Q: What does PET-OMat-S (machine-learned potential) give for BaCuInSn (R3m, No. 160)?
A: The lowest zone-center optical phonon frequency (negative if imaginary) is 72.43 cm⁻¹.

Task: estimate the HSE06 hybrid DFT result for chalcopyrite MgSiAs2 (I-42d).
Answer: lowest zone-center optical phonon frequency (negative if imaginary) 84.03 cm⁻¹

Task: estimate the r2SCAN meta-GGA result for gamma-TeO₂.
Answer: lowest zone-center optical phonon frequency (negative if imaginary) 53.79 cm⁻¹, direction-averaged optical dielectric constant 4.565 and direction-averaged n(0) 2.137
When TeO2 (alpha, tetragonal paratellurite, P41212) is measured, the electronic permittivity is 5.38 (single crystal, along c, 300 K, FT-IR reflectance). When TeO2 (phase not stated) is measured, the refractive index is 2.26 (at 633 nm, circularly polarised light).

Q: What does PET-MAD-S 1.6 (machine-learned potential) give for MgAsPN₄ (Cc, No. 9)?
A: The lowest zone-center optical phonon frequency (negative if imaginary) is 151.4 cm⁻¹.

Task: estimate the r2SCAN meta-GGA result for C49 TiSi₂ (Cmcm, No. 63) (+1% biaxial strain in the (100) plane).
Answer: lowest zone-center optical phonon frequency (negative if imaginary) 198.3 cm⁻¹

Task: estimate the DFT (PBEsol) result for InAlGa2O6 (Cm).
Answer: lowest zone-center optical phonon frequency (negative if imaginary) 98.76 cm⁻¹

Q: What does SevenNet-0 (machine-learned potential) give for Y₃Sb₂Te (P3̄m1, No. 164)?
A: The lowest zone-center optical phonon frequency (negative if imaginary) is 67.46 cm⁻¹.

Task: estimate the r2SCAN+rVV10 result for CoC2N2S2 (C2/m).
Answer: lowest zone-center optical phonon frequency (negative if imaginary) 140.1 cm⁻¹